Calculated properties

Co2CuSi2 (space group P4/mbm) | DFT-r2SCAN | volume 11.0 Å³ per atom
β-MgAgSb (space group P4/nmm) | DFT-PBEsol | volume 21.7 Å³ per atom [experiment: MgAgSb (I-4c2): volume 22.27 Å³/atom (diffraction)]
Ca4Mn4Sn3Ge (space group I4mm) | MACE-MPA-0 (machine-learned potential) (remark: not the ground state) | volume 24.4 Å³ per atom
YPb2 (space group Cmcm), -1.5% isotropic strain within the (100) plane | DFT-HSE06 | volume 27.9 Å³ per atom [experiment: unstrained YPb2 (Cmcm): volume 27.77 Å³/atom (diffraction)]